Crystal	Space group	Case	experiment	Method	Remark	Result
monoclinic ZnMgGeSi2O8	Cm, monoclinic	-	-	DFT-PBEsol	-	average volume per atom 10.7 Å³/atom
monoclinic Cr2Ca2O5	Cm, monoclinic	Co_Cr defect (4-fold site), 1 in 8	-	vdW-DF2	not the ground state	total magnetic moment per cell 22.96 μB; max. atomic spin moment ms 2.702 μB
tetragonal SnO2 (stannic oxide)	I4_1/amd, tetragonal	-	SnO2 (rutile, P42/mnm): electron mass 0.24 m_e	hybrid DFT (HSE06)	-	average electron effective mass 0.30 mₑ
hexagonal GaTi2N	P6_3/mmc, hexagonal	-	-	r2SCAN+SOC	-	electronic density of states near the Fermi level (within about 0.4 eV) 0.416 states/eV per atom
monoclinic MoTiSe2Te2	C2/m, monoclinic	-	-	vdW-DF2	-	ΔHf -0.50 eV per atom
hexagonal GaPd2Sc	P6_3/mmc, hexagonal	-	-	HSE12s	-	calculated electronic band gap 0.00 eV
orthorhombic ZnPrCsTe3	Cmcm, orthorhombic	-	-	hybrid DFT (HSE06)	-	electronic density of states near the Fermi level (within about 0.4 eV) 0.000 states/eV per atom; max. atomic spin moment ms 2.026 μB
orthorhombic BiSnAu2 (100) surface	Pmmn, orthorhombic	11.0 Å film	-	vdW-DF3-opt1	doubtful	electronic density of states near the Fermi level (within about 0.2 eV) 0.427 states/eV per atom
monoclinic NiZr2Si2 (010) surface	C2/m, monoclinic	7.7 Å film	-	DFT (r2SCAN)	-	work function Φ 4.10 eV
In2IrSr	-	(001) film, about 8 Å thick, with Al for the outermost In	-	hybrid DFT (HSE06)	-	calculated electronic band gap 0.00 eV
K2SrCr2O8	R-3m	neutral O vacancy (2-fold site), 52-atom cell, from the pure elements	-	hybrid DFT (HSE06)	doubtful: it includes the strain energy of another functional's geometry	ΔEf 3.19 eV
trigonal IrBaSbO6	P312, trigonal	-	-	DFT (LDA)	-	max. atomic spin moment ms 1.066 μB
cubic Sb5Se8 (001) surface	F-43m, cubic	17.5 Å film	-	TM	doubtful: the cells may differ in a second way, such as a distortion that only some of them made, so their differences needn't come from the stated change	work function Φ 4.61 eV
orthorhombic HgAg2GeS2Se2 (110) surface	Fmm2, orthorhombic	8.6 Å film	-	hybrid DFT (HSE06)	-	calculated electronic band gap 1.41 eV
tetragonal Ga2HfY2 (100) surface	P4/mbm, tetragonal	7.3 Å film	-	DFT (r2SCAN)	-	electronic density of states near the Fermi level (within about 0.2 eV) 0.952 states/eV per atom
rhombohedral Cr2Ti2C3N	R-3m, rhombohedral	-	-	PBEsol+DMFT	-	max. long-lived d moment (PM state) 0.423 μB; max. d-shell μ_inst 1.963 μB; mass enhancement factor 1.468
trigonal RhNaS2	P-3m1, trigonal	-	-	DFT (LDA)	-	average electron effective mass 0.35 mₑ
hexagonal ScSH	P-6m2, hexagonal	Y_Sc defect, 1 in 8	-	DD-RSH-CAM	-	calculated largest energy gap near the Fermi level 2.011 eV; calculated highest occupied to lowest unoccupied eigenvalue gap 2.011 eV
monoclinic Sn4AgAuCo2	C2/m, monoclinic	-	-	DFT (r2SCAN)	-	ΔHf 0.04 eV per atom
orthorhombic At (astatine)	Cmce, orthorhombic	sheet, 4 layers	-	rVV10	-	cleaving energy 0.34 J m⁻²
cubic Ca4H7F	P-43m, cubic	-	-	DFT (LDA)	-	median optical excitation energy 5.617 eV
cubic ordered BaMg0.75Cd0.25	Im-3m, cubic	-	-	PET-OMat-S (machine-learned potential)	-	bulk modulus 15 GPa
orthorhombic PtSbSe (100) surface	Pmn2_1, orthorhombic	10.2 Å film	-	DFT-PBEsol	-	surface energy 0.81 J m⁻²
monoclinic KMnF4 (potassium tetrafluoromanganate(III))	P2_1/c, monoclinic	-	-	DFT-PBEsol	-	net spin moment 0.67 μB per atom
BeCdO2	I-42d	(110) surface, 6.5 Å film	-	hybrid DFT (HSE06)	-	calculated direct band gap 3.489 eV
KNaS	P4/nmm	-	-	GW (G0W0 from r2SCAN)	-	calculated largest energy gap near the Fermi level 4.423 eV; calculated highest occupied to lowest unoccupied eigenvalue gap 4.423 eV
InAl4BAs6	P3m1	Sn substituting for As (site 4 of 6), 1 in 24	-	DFT (LDA)	doubtful: it includes the strain energy of another functional's geometry	substitution energy E_sub 1.93 eV
MgNb2Ir2	P4/mbm	(100) surface, 7.6 Å film	-	r2SCAN+SOC	-	electronic density of states near the Fermi level (within about 0.2 eV) 0.994 states/eV per atom
tetragonal Ga2Te5 (digallium pentatelluride)	I4/m, tetragonal	Sn_Te defect (4-fold site), 1 in 20	Ga2Te5 (I4/m): smallest direct gap 1.36 eV (film, optical absorption corrected for scattering)	DD-r2SCANH	-	calculated largest energy gap near the Fermi level 1.462 eV; calculated highest occupied to lowest unoccupied eigenvalue gap 1.462 eV
Na4In4AsP3	P1	-	-	SevenNet-l3i5 (machine-learned potential)	-	average volume per atom 26.5 Å³/atom
La6RuPt2Pd	R3	neutral H interstitial, 30-atom cell	-	optB88-vdW	-	electronic density of states near the Fermi level (within about 0.4 eV) 0.796 states/eV per atom
rhombohedral AlZn2Y4Mg	R-3m, rhombohedral	-	-	PET-OMat-S (machine-learned potential)	-	ΔHf -0.31 eV per atom